{"formula": "L12 TiZn3", "sg": "Pm-3m", "observed": "volume 15.20 Å³/atom (diffraction)", "xc": "SevenNet-l3i5 (machine-learned potential)", "volume [Å³ per atom]": 15.1}
{"formula": "4H-silicon carbide", "case": "+2.4% biaxial strain in the (0001) plane", "xc": "Tersoff (force field)", "energy relative to the unstrained cell [meV/atom]": 20.98, "mean in-plane stress, positive in tension [GPa]": 12.93}